Pd10ZnAg (No. 12) by GGA-PBEsol → calculated energy band gap 0.00 eV
InGaB2N4 (No. 38), +1.2% uniaxial strain along [010] by TASK → calculated energy band gap 2.67 eV
Cd3Zn2Te5 (No. 160) by HSEsol → calculated energy band gap 1.61 eV; vs lab value: Zn0.40Cd0.60Te (alloy, F-43m): band gap 1.84 eV (film, 4.5 K, exciton photoluminescence plus binding energy)
MnCo2Ga3 (P4/mmm), -3.6% biaxial strain in the (110) plane, other dimensions held by r²SCAN → calculated energy band gap 0.00 eV
orthorhombic perovskite strontium zirconate (No. 62) by HSE06 → calculated energy band gap 5.30 eV
BeAg2GeTe4 (No. 121), on the lattice of BeAg2SnTe4 by r2SCAN+rVV10 → calculated energy band gap 0.00 eV
BeZn3Te4 (No. 215) by GGA-PBEsol → calculated energy band gap 1.77 eV
Na2InGaH4 (No. 38), +1.6% uniaxial strain along [001] by DSH → calculated energy band gap 1.86 eV
IrCoAl2 (No. 225) by r²SCAN → calculated energy band gap 0.00 eV
Ca2Mg2SnGe (No. 74) by optB86b-vdW → calculated energy band gap 0.00 eV
aluminum arsenide by DD-r2SCANH → calculated energy band gap 2.36 eV; vs lab value: band gap 2.2 eV (0 K)
Si2GeSn (No. 8), -1% uniaxial strain along [010] by r²SCAN (remark: doubtful: the gap is so narrow that the bands may be crossed or inverted) → calculated energy band gap 0.09 eV
CuInGeS4 (No. 82) by TASK → calculated energy band gap 2.12 eV
Nb6AlGa (No. 200) by HSE03 → calculated energy band gap 0.00 eV
In2Al2Te3S3 (No. 8) by PBEsol+D3(BJ) → calculated energy band gap 0.35 eV
Ge5SSeTe3 (Cm), +1% biaxial strain in the (001) plane by GGA-PBEsol → calculated energy band gap 0.38 eV